At the SevenNet-l3i5 (machine-learned potential) level, MoPd3Si2 (space group P4/mmm) shows an E_f of -0.2 eV per atom. At the PET-OMat-S (machine-learned potential) level, monoclinic Fe2Co3Pd4 (space group C2/m) shows an E_f of 0.0 eV per atom. At the GGA-PBEsol level, triclinic strontium carbide (space group P-1) shows an average volume per atom of 19 Å³ per atom. Experimentally, SrC2 (I4/mmm) has a volume of 19.09 Å³/atom (diffraction). According to MACE-MPA-0 (machine-learned potential), orthorhombic Mg2AgAuSe4 (space group Cmmm) has an E_f of -0.6 eV per atom.